First-principles data

Ba3HfMn2O9 (space group P-3m1); DFT-PBEsol; atomic volume 12.3 A^3/atom
triclinic C₁₆H₄Cl₄N₄ (space group P-1), (010) biaxial strain, ε = -0.5%; PET-OMAD-S+D3(BJ) (machine-learned potential) (remark: doubtful: it relaxed to a cell whose proportions differ from the given one's by over 8%); atomic volume 12.2 A^3/atom [experiment: unstrained C16H4Cl4N4 (P-1): volume = 12.89 Å³/atom (296 K, diffraction)]
orthorhombic In₃GaAs₂Sb₂ (space group Pmm2); DFT (LDA); atomic volume 29.4 A^3/atom
beta-SnS (space group Cmcm); SCAN+rVV10; atomic volume 23.8 A^3/atom [experiment: SnS (Pnma): volume = 24.54 Å³/atom (diffraction)]
tetragonal YSb₂ (space group P4/nmm); PET-OMat-S (machine-learned potential); atomic volume 27.9 A^3/atom
tetragonal CaSn₂Zn₃O₆ (space group P4mm); DFT (LDA); atomic volume 15.1 A^3/atom
hexagonal LaCu (space group P6₃/mmc); DFT-PBEsol; atomic volume 24.0 A^3/atom
orthorhombic MnCo₃Pd (space group Imm2); MACE-MPA-0 (machine-learned potential); atomic volume 12.3 A^3/atom
monoclinic HfTi₂Zn₂Al₂ (space group Cm), Cm atomic arrangement with 50% mixed pairs; DFT-PBEsol; atomic volume 16.0 A^3/atom
cubic Mg₂Ge, (111) biaxial strain, ε = +2%; vdW-DF2; atomic volume 23.5 A^3/atom
tetragonal Ir₂PtAl₃ (space group P4/mmm); DFT-PBEsol; atomic volume 13.8 A^3/atom
tetragonal SnPtS₄ (space group P-4m2); MACE-MPA-0 (machine-learned potential); atomic volume 22.4 A^3/atom
orthorhombic BAlN₂ (space group Pca2₁); PET-OMAD-S (machine-learned potential); atomic volume 7.8 A^3/atom
C3H9ClSi (space group P21/m), +3% biaxial strain in the (100) plane; r2SCAN+D3(BJ); atomic volume 11.4 A^3/atom [experiment: unstrained C3H9ClSi (P21/m): volume = 11.72 Å³/atom (157 K, diffraction)]
hexagonal RbPbBi (space group P6₃mc), (11-20) biaxial strain, ε = +3%; N12; atomic volume 45.1 A^3/atom
cubic Ti₆ZnGa (space group Pm-3); DFT-PBEsol; atomic volume 15.6 A^3/atom
Li4H16As3PC4O12 (space group P1); HSE06+D3(BJ) (remark: doubtful: the cell isn't fully relaxed); atomic volume 10.1 A^3/atom
C20H14P2O2 (space group P-1); rVV10; atomic volume 10.2 A^3/atom
trigonal HfVSn₂S₈ (space group P3m1), spin-polarized, FM; rVV10; atomic volume 22.1 A^3/atom
monoclinic Co₃PtNi₂ (space group P2/m), uniaxially strained by +1.5% along [010]; PET-OMat-S (machine-learned potential); atomic volume 11.9 A^3/atom
Zr3AlN (space group Cmcm), +1.6% biaxial strain in the (010) plane; SevenNet-0 (machine-learned potential); atomic volume 17.9 A^3/atom
monoclinic MnFe₃PtNi (space group Pm); DFT-PBEsol; atomic volume 11.6 A^3/atom
Sc4AsTeSeS (space group P2/m); BEEF-vdW; atomic volume 21.3 A^3/atom
tetragonal PuNTe (space group P4/nmm), (001) biaxial strain, ε = +2%; SevenNet-l3i5 (machine-learned potential); atomic volume 19.2 A^3/atom